With r2SCAN, we obtain for a configurationally random alloy of Ca0.5Sr0.5SiO3 in No. 2 a volume of 13.3 Å³ per atom.
Calculations on joegoldsteinite (manganese thiochromite) with r2SCAN yield a volume of 18.4 Å³ per atom. As measured, it has a volume of 18.45 Å³/atom (diffraction).
With r2SCAN, we obtain for VMo2O6 in No. 136 a volume of 10.6 Å³ per atom.
Calculations on a configurationally random alloy of Cu3Sb0.5As0.5S4 in No. 121 with r2SCAN yield a volume of 18.7 Å³ per atom.
With r²SCAN+rVV10, we obtain for GeSb (germanium antimonide) in No. 166 a volume of 29.2 Å³ per atom.
With r²SCAN+rVV10, we obtain for BiInTe2 in No. 166 a volume of 32.8 Å³ per atom.
With r²SCAN+rVV10, we obtain for MnSe2 (manganese diselenide) in No. 166 a volume of 21.5 Å³ per atom. As measured, MnSe2 (Pa-3) has a volume of 22.02 Å³/atom (diffraction).
With r²SCAN+rVV10, we obtain for AgCd2AlTe4 in No. 121 a volume of 32.4 Å³ per atom.
Calculations on Ti4SiN3 in No. 194 with r2SCAN yield a volume of 10.9 Å³ per atom.
Calculations on a configurationally random alloy of Mn0.25Fe0.75SiO3 in No. 14 with r²SCAN+U yield a volume of 11.2 Å³ per atom.
With r2SCAN, we obtain for a configurationally random alloy of Y0.9Sc0.1VO4 in No. 88 a volume of 11.7 Å³ per atom.
Calculations on a configurationally random alloy of (La0.625Lu0.375)2O3 in No. 206 with r2SCAN yield a volume of 16.6 Å³ per atom.
Calculations on a random alloy of Ge0.625Zn0.375Se in Pnma with r²SCAN+rVV10 (remark: The cell didn't keep the structure that is given, since its atoms moved up to 1.7 Å from their sites and it was strained by 10%, so its values are those of a distorted form; The semilocal gap was 0.05 eV narrower at other k-points than at the end members' valleys, so the gap is too wide by about that) yield a volume of 24.1 Å³ per atom.
Calculations on Hf(SeO3)2 in R3 with r²SCAN+rVV10 yield a volume of 15.2 Å³ per atom.
Calculations on LuMnRh2 in No. 225 with r2SCAN yield a volume of 16.2 Å³ per atom.
With r²SCAN+rVV10, we obtain for a random alloy of Sb1.5In0.5S3 in Pnma (remark: The cell didn't keep the structure that is given, since its atoms moved up to 1.0 Å from their sites, the atoms of one kind of site moved 0.91 Å together and it was strained by 12%, so its values are those of a distorted form) a volume of 24.5 Å³ per atom.